1. ordered FeSi₀.₅Ge₀.₅ in P2₁, #4: HSEsol magnetization M 0.97 μB per atom; vs observed: FeSi0.5Ge0.5 (alloy, P213): saturation moment per atom 0.1 μB (polycrystal, spontaneous moment)
2. Heusler MnCo₂Ge, ε_biax = -1.5% in the (001) plane: HSE06 magnetization M 1.33 μB per atom; vs observed: unstrained MnCo2Ge (Fm-3m): saturation moment per atom 1.272 μB (polycrystal, saturation magnetisation from M-H loops at 5 K)
3. NbVPd6 in P-6m2: r²SCAN magnetization M 0.24 μB per atom
4. MnPtPdNi intermetallic in P2/m, #10: PBEsol magnetization M 1.27 μB per atom
5. MnN (manganese nitride) in I4/mmm, #139, ε_biax = +2% in the (100) plane: r²SCAN magnetization M 0.00 μB per atom
6. Cr₂AgSe₄ (chromium silver selenide) in Fd3̄m, #227, UUDD spin arrangement: BEEF-vdW magnetization M 0.00 μB per atom
7. Li2MnSiSe4 in I-42m: PBEsol+SOC magnetization M 0.62 μB per atom
8. SrVO₃ (strontium vanadium oxide) in P2₁/m, #11: PBEsol+SOC magnetization M 0.20 μB per atom